Computed values

| formula | space group | system | theory | remark | result | experiment |
|---|---|---|---|---|---|---|
| Sr2TiPbO6 | P4/mmm | - | DFT-PBEsol | - | electron effective mass 0.31 m_e | - |
| ordered Cd0.5Hg0.5Se | P3m1 | - | DFT (LDA) | doubtful: it includes the strain energy of another functional's geometry | formation energy from the elements -0.34 eV per atom | - |
| Ta2O5 | Cmmm | -2% uniaxial strain along [010] | PET-OMAD-S (machine-learned potential) | - | V/N 13.7 Å^3/atom | unstrained Ta2O5 (Pmmm): volume 12.73 Å³/atom (diffraction) |
| barium scandium tantalum oxide (Ba2ScTaO6) | P4/mmm | - | SCAN | - | calculated energy gap 1.38 eV | Ba2ScTaO6 (Fm-3m): band gap 4.66 eV (powder, diffuse reflectance) |
| Ba8As4OH2 | I4/mmm | +1% strain applied along the [001] axis | DFT-PBEsol | - | energy relative to the unstrained structure 0.682 meV/atom; axial stress under uniaxial loading (tensile positive) 0.729 GPa | - |
| rock-salt LiI | - | biaxial ε∥ = -3%, (001) plane | GW (G₀W₀@PBE) | - | calculated direct band gap 6.220 eV | unstrained LiI (Fm-3m): band gap 6.4 eV |
| Hg3S2Se | R3 | - | Stillinger-Weber (force field) | - | min. optical phonon freq. at Γ (imag. as negative) 51.32 1/cm | - |
| palladium nickel silicide (PdNiSi2) | P21/m | - | DFT-PBE | - | mean density of states in a window of roughly ±0.2 eV centred on EF 0.347 states/eV per atom | - |
| Li4CS6O | P31m | - | DFT-PBE | - | lattice parameter a 5.668 angstrom; lattice constant c 6.809 angstrom; ρ_calc 2.175 g/cm^3; mean NN distance 2.046 angstrom | - |
| Ti4AlSiC2 | Pm | at 15 GPa | SevenNet-0 (machine-learned potential) | - | V/N 12.1 Å^3/atom | - |
| BAl3P2As2 | Pmm2 | - | DFT-PBE | - | isotropic aggregate VP 6.891 km s⁻¹; polycrystalline transverse sound velocity 3.974 km s⁻¹; Debye characteristic temperature from elastic data 486.7 K | - |
| Cd4S2TeSe | P1 | - | Stillinger-Weber (force field) | - | bulk modulus 54 GPa | - |
| ordered Sn0.25Si0.75 | P3m1 | - | GFN1-xTB (tight binding) | - | V/N 24.1 Å^3/atom | - |
| Hg2Zn3SeTe4 | Imm2 | biaxial ε∥ = +3%, (001) plane | Stillinger-Weber (force field) | - | V/N 30.0 Å^3/atom | - |
| Al4P2AsSb | Pmm2 | -2% biaxial strain in the (010) plane | DFT-PBEsol | - | energy relative to the unstrained structure 8.765 meV/atom; average in-plane stress (tensile positive) -3.010 GPa | - |
| Au-In-Bi compound Au4InBi | R3 | - | WC | - | formation energy from the elements -0.04 eV per atom | - |
| ordered Cd0.75Hg0.25Te | R3m | - | r2SCAN+rVV10 | doubtful: it includes the strain energy of another functional's geometry | formation energy from the elements -0.42 eV per atom | - |
| FeSi-type RuSi | P213 | - | DFT-PBE | - | V/N 13.4 Å^3/atom | - |
| AlP | P-6m2 | - | SCAN | - | mean density of states in a window of roughly ±0.2 eV centred on EF 0.269 states/eV per atom; mean Fermi speed 12.51 10⁵ m/s; energy difference ΔE with respect to the wurtzite phase 593.1 meV/atom | - |
| WO2F2 | Pmc21 | biaxial ε∥ = -1%, (100) plane | rev-vdW-DF2 | doubtful | electron effective mass 0.68 m_e | - |
| WMoO6 | Pmma | Pmma order with 33% unlike pairs | PET-OMat-S (machine-learned potential) | - | V/N 14.4 Å^3/atom | - |
| ordered In0.5Al0.5Sb | Ima2 | - | PET-OMat-S (machine-learned potential) | - | V/N 33.2 Å^3/atom | - |
| Fe5Co4Ni | P4/mmm | - | MACE-MPA-0 (machine-learned potential) | - | bulk modulus 198 GPa | - |
| Ga2Al2SbAs3 | Cm | - | DFT (r2SCAN) | doubtful | electron effective mass 0.07 m_e | - |